crystal	space group	case	theory	theoretical electronic band gap [eV]	measured
Li3Cl2I	I4/mmm	-	GW (G₀W₀@PBE)	6.65	-
(110) chalcopyrite CdGeP2 surface	-	4.0 Å film	GGA-PBEsol	1.23	bulk CdGeP2 (chalcopyrite, I-42d): band gap 1.8 eV (298 K)
(100) orthorhombic tantalum vanadium nitride TaVN2 surface	Imm2	4.3 Å film	GGA-PBE	0.00	-
iron nickel boride FeNiB2	-	thin (010)-oriented layer, about 7 Å thick (on the ordered crystal's own axes), with Mn for the outermost Fe	GGA-PBEsol	0.00	-
trigonal ordered Si0.5Ge0.5	P3m1	-	LDA	0.37	Si0.5Ge0.5 (alloy, amorphous): optical gap 1.43 eV (film, hydrogenated a-Si,Ge:H, about 50 at.% Ge, magnetron sputtered, Tauc plot)
K3AgCr2O8	P-3m1	-	HSE	3.60	-
stishovite (SiO2)	P42/mnm	(100) surface, 6.4 Å film	HSE06@PBE	6.49	bulk SiO2 (P42/mnm): optical gap 8.75 eV (single crystal, 290 K, optical absorption threshold)
Ti5C2N3	C2/m	(100) surface, 8.7 Å film	GGA-PBEsol	0.00	-
hexagonal ordered Sr0.5Ca0.5O	P-6m2	-	PBE+D3(BJ)	3.16	-
monoclinic Ta2MoReS4Te4	Pm	-	r2SCAN+rVV10	0.00	-
neighborite (NaMgF3)	-	(001) face, 5.4 Å film	HSE06@PBE	7.82	-
(11-20) hexagonal scandium yttrium aluminum oxide ScY2AlO6 surface	P-6m2	3.5 Å film	r²SCAN	4.10	-
monoclinic In2Al2S3Se	Pm	-	HSE06@PBE	2.10	-
Mn2CuSn	Ama2	-	LDA	0.00	-
monoclinic ordered HfSe0.75S1.25	Cm	-	B3LYP	1.65	-
1T-HfSe2	P-3m1	sheet, 2 layers	HSE06@PBE	1.18	bulk HfSe2 (P-3m1): band gap 1.1 eV
rhombohedral CsGeCl3	R3m	-	SCAN	2.26	-
cubic BaTiO3	Pm-3m	-	HSE	3.16	band gap 3.41 eV (thermal gap from high-temperature equilibrium conductivity (above 600 C), conductivity minimum vs PO2)
(11-20) trigonal ordered Sn0.25Si0.75C surface	P3m1	6.4 Å film	GGA-PBEsol	0.77	-
(0001) beta-Si3N4 surface	-	7.3 Å film	HSE	3.21	bulk Si3N4 (amorphous): band gap 5.0 eV (stoichiometric)
(100) tetragonal Rb2SiBrI5 surface	I4mm	3.9 Å film	GGA-PBEsol	1.05	-
orthorhombic lead zirconium titanium oxide Pb2ZrTiO6	Imm2	-	mBJ	3.10	-
(100) orthorhombic ordered Ni2Ge0.5Si0.5 surface	Pmn2_1	3.7 Å film	r2SCAN+SOC	0.00	-
orthorhombic titanium tantalum niobium carbide TiTa3NbC5	Imm2	-	GGA-PBE	0.00	-